Calculated properties

Crystal, Symmetry, Method, Mean atomic volume [Å3/atom], expt.
Ag3Pb, "Fm-3m, cubic", EAM (force field), 20, -
CaAl2Si2-type BaCd2As2, P-3m1, SevenNet-l3i5+D3(BJ) (machine-learned potential), 27, -
GaBP2, "Pmc21, orthorhombic", DFT (PBEsol), 15, -
ZnO, F-43m, DFT (PBE), 12, "ZnO (P63mc): volume = 11.90 Å³/atom (293 K, diffraction)"
tantalum phosphide, "I41md, tetragonal", DFT (PBE), 16, -
Sb4S3Se3, "P21/m, monoclinic", MACE-MPA-0+D3(BJ) (machine-learned potential), 26, -
disilicon dinitride oxide, "Cmc21, orthorhombic", r2SCAN meta-GGA, 12, volume = 11.81 Å³/atom (diffraction)
molybdomenite (lead selenite), -, PET-OMAD-S (machine-learned potential), 16, volume = 16.00 Å³/atom (diffraction)
In12P6As3BiSb2, "P1, triclinic", DFT (PBEsol), 29, -
PdSe2, Pa-3, PET-OMat-S (machine-learned potential), 21, PdSe2 (Pbca): volume = 21.20 Å³/atom (diffraction)
hafnium titanate, "I41md, tetragonal", CHGNet 0.3.0 (machine-learned potential), 12, -
Y2ScAlO6, "R3, rhombohedral", MACE-MPA-0 (machine-learned potential), 12, -